DFT results

Ta-Ru-Rh-Co compound Ta$_2$Ru$_2$RhCo$_3$ in C2/m, No. 12 by OFR2 -> E$_f$ -0.2 eV per atom
ZrWCoSi2 in I-4m2, -1.5% biaxial strain in the (110) plane by DFT (r2SCAN) -> lattice parameter a 3.735 angstrom, lattice constant c 10.71 angstrom, D$_{calc}$ 8.675 g cm⁻³, average nearest-neighbor distance 2.450 angstrom, minimum first-shell coordination distance d$_{min}$ of Zr 2.845 angstrom, maximum distance from Zr to its first-shell neighbors 2.909 angstrom
Zn$_2$Ba$_4$As$_3$P in Cm, No. 8 by MACE-MPA-0 (machine-learned potential) -> E$_f$ -0.9 eV per atom
nitrogen(IV) oxide (NO$_2$) in P$\bar{1}$, No. 2, under an applied pressure of 8 GPa by sX-LDA -> atomic volume 9 Å3/atom [experiment: NO2 (P21/c) at ambient pressure: volume = 13.54 Å³/atom (228 K, diffraction)]
Ba-Au-In compound Ba$_2$AuIn$_3$ in Cm, No. 8, ε$_{biax}$ = -3% in the (001) plane by CHGNet 0.3.0 (machine-learned potential) -> lowest zone-center optical phonon frequency (negative if imaginary) 31.11 cm^-1
Co$_2$Gd$_2$Si$_3$Ge$_3$ in C2, No. 5 by hybrid DFT (HSE06) -> net magnetic moment μ 1.4 Bohr magnetons per atom
Cu2CdSiSTe2Se in Cm by hybrid DFT (HSE06) -> atomic volume 25 Å3/atom
Sn$_3$GeS$_8$ in C2, No. 5 by DFT (r2SCAN) -> atomic volume 28 Å3/atom
ZnHgSeTe in P3m1, -1.5% biaxial strain in the (001) plane by PET-OMAD-S (machine-learned potential) -> lowest zone-center optical phonon frequency (negative if imaginary) 18.30 cm^-1
indium orthotantalate (InTaO$_4$) in Cmmm, No. 65, +4.5% shear deformation between [010] and [100] by DFT-PBEsol -> lowest zone-center optical phonon frequency (negative if imaginary) 39.33 cm^-1, mean electronic dielectric constant ε$_∞$ 5.067, zero-frequency electronic refractive index (directional average) 2.251
tin selenide Sn$_2$Se in Cmcm, No. 63, under an applied pressure of 2 GPa by r²SCAN+rVV10 -> lattice parameter a 4.660 angstrom, b-axis length 18.51 angstrom, lattice constant c 4.228 angstrom, D$_{calc}$ 5.763 g cm⁻³, average nearest-neighbor distance 2.641 angstrom, average Sn-site bond length (4 nearest neighbors) 2.732 angstrom
scandium bismuth oxide Sc$_2$BiO$_2$ in I4/mmm, No. 139 by DFT (r2SCAN) -> elastic constant C$_{33}$ 135.8 GPa, elastic constant C$_{44}$ 16.86 GPa, Hill-averaged Poisson ratio 0.315, aggregate compressional wave velocity V$_P$ 4.563 km s⁻¹, transverse elastic wave velocity in the polycrystal 2.371 km s⁻¹, Debye temperature (elastic) 306.5 K
magnesium cadmium zinc telluride MgCd$_4$ZnTe$_6$ in P3m1, No. 156 by DFT-PBEsol -> atomic volume 33 Å3/atom
CdI2-type nickel(IV) oxide, +2.4% shear deformation between [1$\bar{1}$00] and [0001] by rVV10 (remark: doubtful: it relaxed to a cell whose proportions differ from the given one's by over 8%) -> lowest zone-center optical phonon frequency (negative if imaginary) 471.4 cm^-1
copper bismuth zirconium sulfide CuBiZrS$_4$ in Imma, No. 74, under an applied pressure of 0.5 GPa by SevenNet-0 (machine-learned potential) -> atomic volume 22 Å3/atom
yttrium scandium indium nitride Y$_3$Sc$_2$InN$_6$ in Cmmm, No. 65 by SG4 -> hole effective mass m$_h$* harmonically averaged over directions 0.407 m_0
cesium rubidium lead iodide CsRb$_3$Pb$_4$I$_{12}$ in Pm, No. 6 by DFT (r2SCAN) -> E$_f$ -1.3 eV per atom
indium aluminum phosphide In$_2$AlP$_3$ in P$\bar{3}$m1, No. 164, ε$_{biax}$ = -1% in the (0001) plane by CHGNet 0.3.0 (machine-learned potential) -> atomic volume 20 Å3/atom
rubidium lanthanum yttrium oxide Rb$_2$LaYO$_4$ in P2/m, No. 10 by DFT-PBEsol -> E$_f$ -2.7 eV per atom
uzonite (tetraarsenic pentasulfide) by HSE06+D3(BJ) -> atomic volume 24 Å3/atom [experiment: volume = 25.17 Å³/atom (diffraction)]
indium gallium sulfide In$_5$GaS$_8$ in I$\bar{4}$, No. 82, under an applied pressure of 8 GPa by DFT-PBEsol -> DOS near E$_F$ (about ±0.4 eV) 0.229 states/eV per atom
ScIr2Al3 in P6/mmm by MACE-MPA-0 (machine-learned potential) -> elastic constant C$_{44}$ 80.25 GPa, Hill-averaged Poisson ratio 0.292, aggregate compressional wave velocity V$_P$ 5.131 km s⁻¹, transverse elastic wave velocity in the polycrystal 2.779 km s⁻¹, Debye temperature (elastic) 365.2 K
zirconium(IV) selenide (ZrSe$_2$) in P6$_3$/mmc, No. 194 by DFT (LDA) (remark: doubtful: it includes the strain energy of another functional's geometry) -> structural energy difference relative to the R$\bar{3}$m form 134.5 meV atom⁻¹
cesium silver rhodium fluoride CsAg$_2$RhF$_6$ in R$\bar{3}$, No. 148 by DFT (r2SCAN) -> electron effective mass m* 0.55 m_0
SnGe$_3$O$_6$ in R3, No. 146, under an applied pressure of 0.5 GPa by optB88-vdW (remark: without LO-TO splitting) -> highest phonon wavenumber at q = 0 (without LO–TO splitting) 604 cm^-1
In2Te in C2/m, -1.5% biaxial strain in the (001) plane by DFT (r2SCAN) -> DOS near E$_F$ (about ±0.2 eV) 0.321 states/eV per atom
AlAg$_2$AsS$_4$ in P1, No. 1, +2.4% (001) biaxial strain, out-of-plane dimension fixed by PET-MAD-S 1.6 (machine-learned potential) (remark: without LO-TO splitting) -> highest phonon wavenumber at q = 0 (without LO–TO splitting) 491 cm^-1
lead titanium niobium oxide Pb$_2$TiNbO$_6$ in P4/mmm, No. 123, ε$_{biax}$ = -1% in the (001) plane by hybrid DFT (HSE06) -> lowest zone-center optical phonon frequency (negative if imaginary) -36.06 cm^-1
Si$_4$C$_3$Ge in I$\bar{4}$2m, No. 121 by DFT (r2SCAN) -> atomic volume 13 Å3/atom
Ga2Al5P7 in R3m by DFT (r2SCAN) (remark: without LO-TO splitting) -> highest phonon wavenumber at q = 0 (without LO–TO splitting) 487 cm^-1
InGaB3P5 in Cm by hybrid DFT (HSE06) -> electron effective mass m* 0.39 m_0
Ga$_3$Cd$_3$Sb$_3$SeS$_2$ in Cm, No. 8 by hybrid DFT (HSE06) -> atomic volume 28 Å3/atom